DFT results

| Crystal | Space group | Case | Theory | Remark | Result | expt. |
|---|---|---|---|---|---|---|
| ordered PbS0.5Se0.5 (100) surface | P4/nmm | d_slab = 6.4 Å | r2SCAN | - | average nearest-neighbor distance 2.699 Å; film thickness (nucleus to nucleus) 4.229 Å; shortest interatomic contact 2.507 Å | - |
| TiTa6 | R-3 | - | vdW-DF-cx | - | atomic volume 18 A^3/atom | - |
| dhcp Al | P63/mmc | - | PBE | - | atomic volume 17 A^3/atom | Al (Fm-3m): volume = 16.60 Å³/atom (diffraction) |
| Hf2ZrCN2 | P3m1 | boron at the carbon position (BC), sublattice concentration 1/4 | PBE | doubtful: it includes the strain energy of another functional's geometry | substitution energy E_sub 0.8 eV | - |
| PtPdSi | P-62m | - | PET-OMAD-S (machine-learned potential) | without LO-TO splitting | highest optical phonon frequency at Γ 381 cm⁻¹ | - |
| SrAgNiAs2 (100) surface | I-4m2 | d_slab = 4.3 Å | PET-OMat-S (machine-learned potential) | - | surface energy σ 0.6 J m⁻² | - |
| InAl4P3As2 | R3m | (11-20) surface, 6.0 Å film | r2SCAN+rVV10 | - | conduction band minimum below the vacuum level 5.0 eV | - |
| wurtzite GeC | P63mc | (10-10) surface, 16.9 Å film, hydrogen-capped | HSE06@PBE | - | conduction band minimum below the vacuum level 1.5 eV | - |
| Co2Al | P-3m1 | neutral aluminum vacancy (VAl), supercell of 36 atoms | PBEsol | doubtful: a label or description may not fit the structure that was computed | average outward movement of the atoms coordinating the defect site -0.041 Å | - |
| GeP | - | two-dimensional crystal | PBE | - | unit-cell edge length a 3.651 Å; unit-cell parameter b 21.43 Å; average nearest-neighbor distance 2.362 Å; z_max − z_min of the atomic positions 4.961 Å; average distance between Ge and its 4 nearest neighbours 2.399 Å | - |
| TeSeO6 | P21/c | - | PBE+D3(BJ) | doubtful: it includes the strain energy of another functional's geometry | E_form -0.4 eV/atom | - |
| BeCdO2 | Pmn21 | - | MACE-MPA-0 (machine-learned potential) | - | atomic volume 11 A^3/atom | - |
| SnGeSe4 | P2/m | sheet, 1 layer | optB86b-vdW | - | conduction band minimum below the vacuum level 5.7 eV | - |
| Sr2ZrSnO6 (100) surface | I4/m | d_slab = 8.7 Å | HSE06@PBE | - | conduction band minimum below the vacuum level 3.0 eV | - |
| InAl2GaO6 | R3 | - | MACE-MPA-0+D3(BJ) (machine-learned potential) | - | Debye temperature (elastic) 655.6 K | - |
| Li2Mg2BiAs | Pmm2 | neutral magnesium vacancy (VMg) (11-fold site), supercell of 36 atoms | PBEsol | - | average outward movement of the atoms coordinating the defect site -0.020 Å; largest host-atom relaxation distance 0.161 Å | - |
| BiSbTe3 | R3m | two-dimensional crystal, 3L | HSE06@PBE | doubtful | conduction band minimum below the vacuum level 4.2 eV | - |
| HfSSe | P3m1 | two-dimensional crystal, 3L | LDA | - | theoretical direct gap Eg,dir 1.348 eV | - |
| C14 TaCo2 (10-10) surface | - | d_slab = 12.4 Å | PBE | - | average nearest-neighbor distance 2.461 Å; film thickness (nucleus to nucleus) 11.10 Å; shortest interatomic contact 2.247 Å | - |
| TiTaNbC3 | I4mm | - | r2SCAN | - | unit-cell edge length a 3.137 Å; unit-cell edge length c 13.29 Å | - |
| CuAl6 (100) surface | C2/m | d_slab = 16.8 Å | PBE | - | density of states N(E) averaged over approximately EF ± 0.2 eV 0.411 states/eV per atom | - |
| cubic SrF2 (110) surface | - | d_slab = 14.3 Å | PBEsol | - | theoretical bandgap 5.6 eV | - |
| hexagonal Gd2O3 (0001) surface | - | d_slab = 17.5 Å | r2SCAN | - | largest local spin magnetic moment μ_spin 6.835 Bohr magnetons | - |
| FeB-type HfSi (010) surface | - | d_slab = 3.8 Å | PBE | - | surface energy σ 1.9 J m⁻² | - |